Within r2SCAN meta-GGA, the Fe-Ir-Ni compound FeIr$_{2}$Ni (space group #123) (remark: not the ground state) is found to have a density of states within about 0.2 eV of the Fermi energy of 0.860 states/eV per atom, a Fermi velocity averaged over the Fermi surface of 3.574 10⁵ m/s, a degree of spin polarisation around E$_{F}$ of 44.76 % and a maximum local spin moment of 3.231 Bohr magnetons.

lead magnesium sulfide (PbMgS$_{2}$) (space group #160) (at a pressure of 1.5 GPa) was studied in PBE0@PBE, where its calculated smallest direct gap equals 3.038 eV.

YGe2TaO6 (space group Fm-3m) was studied in DFT (PBEsol), where its mass density equals 6.081 g/cm3, its mean distance to the closest neighbouring atom equals 2.171 angstrom, its lattice parameter a equals 8.234 angstrom and its mean Y-site bond distance (CN = 6) equals 2.156 angstrom.

Experimentally, Mn (I-43m) has a volume of 12.21 Å³/atom (298 K, diffraction). Mn (space group Fm-3m) was studied in MEAM (force field), where its atomic volume equals 13 Å³/atom.